## TlMnTaO4 (P4322)
PBE+U results
net moment: 0.00 μB per atom

## tetragonal ScVZn₂ (P4/mmm), opposite spins on successive (100) layers
DFT-PBEsol results
net moment: 0.00 μB per atom

## rhombohedral Co₃Mn (R-3m)
DFT-r2SCAN results
net moment: 2.21 μB per atom
experimental value: Co0.75Mn0.25 (alloy, Fm-3m): saturation moment per atom = 0.5 μB (magnetisation)

## monoclinic F₂O₂SbV (C2/c)
PBE+U results
net moment: 0.00 μB per atom